Crystal  Symmetry  measured  Method  Result
ScTa5Ru6  Cmmm  -  r²SCAN  ω_p 4.45 eV; Fermi-surface rms average of v_F 3.87 ×10⁵ m/s; ρ_0λ product 10.9 ×10⁻¹⁶ Ω m²; smallest principal plasma frequency 3.96 eV; max. plasma freq. 4.72 eV; resistivity × MFP along the best axis 9.63 ×10⁻¹⁶ Ω m²
TiErGe  P4/nmm  -  r²SCAN  formation energy -0.8 eV per atom
AgGdBaTe2Se  Cmcm  -  r2SCAN+rVV10  shortest Ag–Se bond length 2.68 Å; shortest Ag–Te bond length 2.77 Å; shortest Gd–Se bond length 2.95 Å; shortest Ba–Se bond length 3.30 Å
Zn3PdHf4  P4/mmm  -  r²SCAN  rigidity modulus 41.5 GPa; E-modulus 113 GPa; ν 0.36; density ρ 11.9 g/cc; bulk modulus (K) 133 GPa; Ranganathan–Ostoja-Starzewski anisotropy index 2.2
Cr2BiAgO8  P-3m1  Cr2BiAgO8 (I-4): volume = 12.94 Å³/atom (diffraction)  r²SCAN  atomic volume 16 Å³ per atom
ZrRbFr2OF5  I4mm  -  HSE06  calculated lowest direct bandgap 5.99 eV; calculated electronic band gap E_g with SOC included 5.93 eV; calculated direct gap E_g,dir with spin-orbit coupling included 5.95 eV
ordered Hf1.5Zr0.5Mn  P4/mmm  -  r²SCAN  C_abs/V of a small sphere in water (400–700 nm) 17 μm²/μm³; C_abs/V of a small sphere in water (700–1350 nm) 4.5 μm²/μm³
C14H24F4N4Ti  P-1  -  r2SCAN+rVV10  number of 2p electrons per nitrogen atom in filled states 3.1; band center ε_2p − E_VBM of occupied N states -5.69 eV; number of 1s electrons per hydrogen atom in filled states 0.6; band center ε_1s − E_VBM of occupied H states -5.17 eV; number of 3d electrons per titanium atom in filled states 1.9; band center ε_3d − E_VBM of occupied Ti states -4.22 eV
Ga2ZnCoCa  P4/mmm  -  r²SCAN  imaginary part of the interband dielectric function at 0.5 eV 11; imaginary part of the interband dielectric function at 0.75 eV 9.0; imaginary part of the interband dielectric function at 1 eV 8.7; imaginary part of the interband dielectric function at 1.25 eV 13; imaginary part of the interband dielectric function at 1.5 eV 12; imaginary part of the interband dielectric function at 2 eV 17
SnMgRb2  Cmcm  -  r²SCAN  hole effective mass along the a axis 0.80 m_0; effective mass of holes in the c direction 1.6 m_0; m_h* along b 4.0 m_0
Ca2LaMoO6  P-1  -  r2SCAN+U  Curie–Weiss temperature 0.65 K
ordered Zr0.5Ti0.5B2  Immm  -  r²SCAN  L* value 78; CIELAB a* (+ red, − green) -1; yellowness (b*) 5; chroma in the CIE L*a*b* colour space 6